Calculated properties

DFT-r2SCAN run on AlSc2Cu3O6 in P6_3/mcm finished: high-frequency dielectric constant ε_∞ (r2SCAN) = 5.51
DFT-r2SCAN run on YInS2 in R-3m finished: high-frequency dielectric constant ε_∞ (r2SCAN) = 7.47
DFT-r2SCAN run on 3R-copper aluminum dioxide finished: high-frequency dielectric constant ε_∞ (r2SCAN) = 5.27; vs measured: electronic permittivity 3.6 (single crystal, along c, refractive index from interference fringes)
DFT-r2SCAN run on Ba2Ge5Si3O18 in P-6 finished: high-frequency dielectric constant ε_∞ (r2SCAN) = 2.95
DFT-r2SCAN run on GaTe (gallium monotelluride) in P-3m1 finished: high-frequency dielectric constant ε_∞ (r2SCAN) = 8.83; vs measured: GaTe (C2/m): electronic permittivity 6.2
DFT-r2SCAN run on Ag2BaSiS4 in I-42m finished: high-frequency dielectric constant ε_∞ (r2SCAN) = 5.66
DFT-r2SCAN run on Rb3Sr2NbO6 in C2/m finished: high-frequency dielectric constant ε_∞ (r2SCAN) = 3.51
DFT-r2SCAN run on Mo2WTe6 in Cmcm finished: high-frequency dielectric constant ε_∞ (r2SCAN) = 15.09
DFT-r2SCAN run on Bi2Al4O9 in Pbam finished: high-frequency dielectric constant ε_∞ (r2SCAN) = 3.95
DFT-r2SCAN run on AlGaCu2O4 in R-3m finished: high-frequency dielectric constant ε_∞ (r2SCAN) = 5.36
DFT-r2SCAN run on Ge7SiO16 in Fmmm finished: high-frequency dielectric constant ε_∞ (r2SCAN) = 3.90
DFT-r2SCAN run on Cd2Sr3P2Se2 in R-3m finished: high-frequency dielectric constant ε_∞ (r2SCAN) = 6.89
DFT-r2SCAN run on Hg2SO4 (dimercury sulfate) in P2/c finished: high-frequency dielectric constant ε_∞ (r2SCAN) = 3.79
DFT-r2SCAN run on Zr16Hf4O37S in P1 finished: high-frequency dielectric constant ε_∞ (r2SCAN) = 5.62
DFT-r2SCAN run on Be3ZnTe4 in Pmn2_1 finished: high-frequency dielectric constant ε_∞ (r2SCAN) = 7.07
DFT-r2SCAN run on Zn2Mg7As2Te6 in P-3m1 finished: high-frequency dielectric constant ε_∞ (r2SCAN) = 8.76
DFT-r2SCAN run on Ba16CuAl6NbSb8S40 in P1 finished: high-frequency dielectric constant ε_∞ (r2SCAN) = 5.80
DFT-r2SCAN run on Hg3MgSeS3 in Pmm2 finished: high-frequency dielectric constant ε_∞ (r2SCAN) = 8.46
DFT-r2SCAN run on Sn4TiGe3O12 in I-42d finished: high-frequency dielectric constant ε_∞ (r2SCAN) = 4.15
DFT-r2SCAN run on NbSeF9 in R3 finished: high-frequency dielectric constant ε_∞ (r2SCAN) = 2.35
DFT-r2SCAN run on CdPb2S3 in P-3m1 finished: high-frequency dielectric constant ε_∞ (r2SCAN) = 11.58
DFT-r2SCAN run on NaGaO2 (sodium metagallate) in R-3m finished: high-frequency dielectric constant ε_∞ (r2SCAN) = 3.29
DFT-r2SCAN run on InMg11Se4S8 in P1 finished: high-frequency dielectric constant ε_∞ (r2SCAN) = 4.47
DFT-r2SCAN run on Mo4SiSe8 in F-43m finished: high-frequency dielectric constant ε_∞ (r2SCAN) = 11.74